compound, symmetry, system, functional, remark, result, experiment
tetragonal Ba2MgWO6, "P4/mmm, #123", P4/mmm atomic arrangement with 33% mixed pairs, PET-OMAD-S (machine-learned potential), -, volume per atom 13.4 Å³/atom, Ba2MgWO6 (Fm-3m): volume = 13.35 Å³/atom (diffraction)
Na2H4InO4F, P4/nmm, -, evGW0@PBEsol, -, "calculated direct gap Eg,dir 6.604 eV", -
monoclinic MgZnSSe, "Pm, #6", -1.6% (001) biaxial strain, GW (G₀W₀@r2SCAN), -, calculated Eg 3.60 eV, -
tetragonal Mn2Fe3Ni2, "I4mm, #107", -3% biaxial (110) strain at constant perpendicular cell length, DFT (PBEsol), doubtful, average nearest-neighbor distance 2.374 angstrom; distance from nickel to the closest atom in its first coordination shell 2.395 angstrom; longest Ni bond length in the first coordination shell 2.453 angstrom, -